According to PBE+D3(BJ), SbGaSe2Te (Cm) has a density of states within about 0.2 eV of the Fermi energy of 0.180 states/eV per atom.
At the LDA level, Y2ScInN4 (C2/m) ((100) in-plane biaxial strain of -1%) shows a volume of 13 Å3/atom.
At the SevenNet-0 (machine-learned potential) level, cubic MoC shows an E_f of 0.0 eV per atom. In the lab, MoC (phase not stated) shows a formation enthalpy of -2 kcal/mol (298 K).
At the PBE level, tetragonal CaSi2 (constrained to the EuSi2 lattice) shows a calculated energy gap of 0.0 eV. In the lab, unstrained CaSi2 (α-ThSi2 type, I41/amd) shows a band gap of 0 eV (a metal, no gap).
At the PET-OMat-S (machine-learned potential) level, CsSn2Cl5 (I4/mcm) (-1% biaxial strain in the (001) plane) shows a volume of 33 Å3/atom. Measurements on unstrained CsSn2Cl5 (I4/mcm) find a volume of 30.91 Å³/atom (diffraction).
At the PBEsol level, Ti5TaAl2C4 (P3m1) ((0001) in-plane biaxial strain of +2.4%) shows a density of states within about 0.4 eV of the Fermi energy of 0.315 states/eV per atom, an elastic strain energy of 17.23 meV per atom and an average of the two in-plane principal stresses (tension taken as positive) of 9.076 GPa.
According to PET-OMAD-S (machine-learned potential), In2AlAs3 (P-3m1) (remark: without LO-TO splitting) has a highest Γ-point phonon frequency of 207 cm^-1.
At the HSE06 level, ScGe2SbTe5 (P3m1) (P = 6 GPa) (remark: doubtful: the step to a band edge, which was taken from another method's bands, may not hold here) shows a calculated energy gap of 0.2 eV.
According to PBE, Ta2W3MoN6 (P3m1) ((11-20) in-plane biaxial strain of +1%) has an out-of-plane strain normal to (11-20) of -1.373 %.
At the LDA level, MnFe3 (P4/mmm) (+1% biaxial strain in the (110) plane) shows a net magnetic moment μ of 1.8 Bohr magnetons per atom.
According to SevenNet-l3i5+D3(BJ) (machine-learned potential), TaNbO5 (C2/m) (uniaxially strained by -3.6% along [010]) has an elastic strain energy of 17.65 meV per atom and an applied uniaxial stress (σ > 0 for tension) of -8.527 GPa.
According to SevenNet-l3i5 (machine-learned potential), Zr3TiO8 (P4/mmm) has a volume of 11 Å3/atom.